GFN1-xTB (tight binding) gives wurtzite indium monoarsenide [P63mc] (+0.5% isotropic strain within the (11-20) plane) an energy relative to the unstrained cell of 0.317 meV/atom and a mean in-plane stress, positive in tension of 0.376 GPa.

HSE gives a freestanding sheet of iridium ruthenium chloride IrRuCl6 (uniaxially strained by +2% along a shortest lattice vector, transverse dimensions unchanged) a largest spin moment on one atom of 0.871 μB.

LDA predicts that trigonal ordered TiSe0.75Te1.25 [P3m1] (cell parameters taken from Mo4Se3Te5) has a density of states within about 0.4 eV of the Fermi level of 0.809 states/eV per atom.

GLLB-SC predicts that SiGe3O8 [C2] (-2.4% biaxial strain in the (010) plane, other dimensions held) has a hole mass (harmonic mean over directions) of 3.628 m_e.

PBE0@PBE predicts that triclinic Zn4Sn2SiGeN8 [P1] (-1% isotropic strain within the (001) plane) has a calculated smallest direct gap of 3.142 eV.

HSE06@PBE predicts that trigonal sodium palladium carbide Na2PdC2 [P-3m1] has a calculated smallest direct gap of 1.733 eV. In the lab, it shows a smallest direct gap of 2.09 eV (powder, diffuse reflectance).

PET-MAD-S 1.6 (machine-learned potential) predicts that Ga2NP [P3m1] has a bulk modulus of 117 GPa.

LDA gives orthorhombic intermetallic Ta4PtAl11 [C222] a volume of 15.3 Å³/atom.